Simulation summary

TaLi5O5 (C2/m, #12) was studied in G0W0 from r2SCAN, before the exciton, where its calculated QP gap Eg (G₀W₀, no e–h interaction) equals 6.38 eV.

Within r2SCAN, LaPt6Ga4 (P-6m2) is found to have a volume of 16.8 Å^3/atom.

NiFe2O4 (P4122) was studied in HSE06, where its calculated Eg equals 2.93 eV.

the BeCo2(103) surface (I4/mmm, #139) was studied in r2SCAN, where its work function φ equals 5.07 eV.

ZnNa2S2 (Ibam, #72) was studied in r2SCAN+rVV10, where its shear modulus G equals 16 GPa and its modulus of elasticity in tension equals 43 GPa.

the VBaTlO4(101) surface (Pnma, #62) was studied in band alignment in G0W0 (on r2SCAN's bands), where its ionisation energy of the most stable surface (G₀W₀) equals 7.19 eV and its G0W0 electron affinity equals 1.70 eV.

Within the study of a defect (r2SCAN+rVV10, against HSE06's band edges), Ge on V's site in V2O5 (Pnma) is found to have a defect formation energy E_f (EF at midgap, most favorable chemical potentials) of 2.28 eV.

Within r2SCAN, Co3FeNb2 (P6_3/mmc, #194) is found to have a volume of 13.1 Å^3/atom.

Within r2SCANh, SnZnAg2SeS3 (Cm, #8) is found to have a total magnetic moment per atom of 0.00 Bohr magnetons per atom.

Within r2SCAN, the Ta5HfC5(131) surface (Cm, #8) is found to have a surface formation energy of 2.04 J/m².

Within r2SCAN, PtCu3 (Pm-3m) is found to have a volume of 12.5 Å^3/atom.

AlInCdO4 (Cmcm, #63) was studied in HSE06, where its calculated Eg equals 2.85 eV.

PbRbI3 (Pnma, #62) was studied in derived from HSE06, and from the study of self-trapping (r2SCAN+rVV10, with the carrier's self-interaction removed), where its calculated band gap minus the self-trapped hole level depth equals 2.06 eV.

Within r2SCAN, tetragonal ZrO2 is found to have an energy gain upon hole self-trapping of 0.479 eV and a self-trapped hole level depth of 1.85 eV.

Ga24Zn24AsO24N23 (Cm, #8) was studied in r2SCAN, where its volume equals 11.9 Å^3/atom.

Rb2TeSe4 (C2/m) was studied in G0W0 from r2SCAN (with r2SCAN's spin-orbit coupling added), where its calculated lowest direct G₀W₀ quasiparticle gap including SOC equals 2.08 eV and its calculated energy difference between the lowest direct and fundamental quasiparticle gaps (G₀W₀ including spin–orbit coupling) equals 0.13 eV.

AgCdInS3 (C2221) was studied in an optimally tuned hybrid (PBE-based, with a spin-orbit correction), where its calculated difference between the minimum direct gap and the fundamental gap with the optimally tuned hybrid functional equals 0.00 eV.

Within r2SCAN+rVV10, Ta2SrKO6 (P4/mmm, #123) is found to have a volume of 12.8 Å^3/atom.

Within r2SCAN, the (015) surface of TaPd2 (Immm) is found to have a surface formation energy of 2.32 J/m².

Cd4TeSe3 (Pmm2, #25) was studied in G0W0 from r2SCAN (with r2SCAN's spin-orbit coupling added), where its calculated energy difference between the lowest direct and fundamental quasiparticle gaps (G₀W₀ including spin–orbit coupling) equals 0.00 eV.

Within r2SCAN, Cu8InGa7O16 (P1) is found to have a ρ of 5.88 g/cm³, an energy above the convex hull of competing phases of 187 meV/atom and a cohesive energy per atom of 4.39 eV atom⁻¹.

NiTiMg (P4/nmm, #129) was studied in r2SCAN, where its volume equals 15.6 Å^3/atom.

CuAu-ordered InAgS2 was studied in r2SCAN+rVV10, where its volume equals 24.2 Å^3/atom. As measured, InAgS2 (R-3m) has a volume of 19.76 Å³/atom (diffraction).

Within GW (G0W0 from r2SCAN), AlZnAsSe (R3m, #160) (start: r²SCAN) is found to have a calculated Eg of 2.85 eV.